DFT (r2SCAN) run on pyrite-type platinum diphosphide (space group Pa-3), +3% biaxial strain in the (001) plane finished: average volume per atom = 16.4 Å³/atom [lab value: unstrained PtP2 (Pa-3): volume = 15.40 Å³/atom (diffraction)]
DFT (r2SCAN) run on tetragonal tungsten(VI) sulfide (space group P4/ncc) (remark: doubtful: it includes the strain energy of another functional's geometry) finished: energy relative to the P6/mmm phase = -315.8 meV atom⁻¹
MS2 run on tetragonal MoNbRu₂ (space group P4/mmm), +1.5% biaxial strain in the (100) plane finished: DOS within ~0.2 eV of EF = 1.097 states/eV per atom, mean biaxial stress (tension positive) = 6.780 GPa
DFT-PBE run on cubic B₆Fe₂₁V₂ (space group Fm-3m) finished: total magnetic moment per atom = 1.27 μ_B/atom